crystal  space group  functional  calculated HISS band gap [eV]  calculated excess of the smallest direct bandgap over the fundamental bandgap at the HISS level [eV]  experimental value
ordered Al$_2$CSe$_{0.5}$S$_{0.5}$  I$\bar{4}$  HISS  2.73  0.00  -
GaP$_3$N$_6$  I$\bar{4}$2d  HISS  5.15  0.09  -
calcite-type GaBO3  R-3c  HISS  7.52  0.00  -
Ag$_2$AsS$_3$  Cm  HISS  2.27  0.08  -
GaPON2  Cc  HISS  6.71  0.12  -
Sc$_2$Li$_2$CO$_2$  R$\bar{3}$m  HISS  1.77  0.49  -
Ga$_2$BeO$_4$  R$\bar{3}$  HISS  6.08  0.00  -
Ga$_4$In$_2$O$_9$  P$\bar{3}$c1  HISS  4.78  0.07  -
CuScS2  P3m1  HISS  2.35  0.85  band gap = 2.05 eV (powder, diffuse reflection spectroscopy)
Be$_2$CuBS$_4$  I$\bar{4}$2m  HISS  3.95  0.03  -
Cd4PTe2I  Pmn21  HISS  2.07  0.00  -
ScYLi$_2$CO$_2$  R3m  HISS  1.63  0.34  -
Al$_2$ZnGeN$_4$  P$\bar{4}$2m  HISS  4.80  0.00  -
Be$_2$CuBSe$_4$  I$\bar{4}$2m  HISS  3.43  0.00  -
Sc$_3$LuLi$_4$C$_2$O$_4$  R$\bar{3}$m  HISS  1.66  0.00  -
SnGa$_2$Se$_3$  P6$_3$mc  HISS  1.59  0.30  -
Sc$_2$Cu$_3$YS$_6$  R3  HISS  2.51  0.51  -
CdSiSe$_2$S  C222$_1$  HISS  3.65  0.04  -
Cu2CdSiSe4  I-42m  HISS  1.97  0.00  -
stannite ZnCu$_2$SiSe$_4$  -  HISS  2.04  0.00  ZnCu2SiSe4 (orthorhombic, wurtzite-derived, Pmn21): band gap = 2.2 eV
MgCu$_2$SiSe$_2$S$_2$  C2  HISS  3.05  0.00  -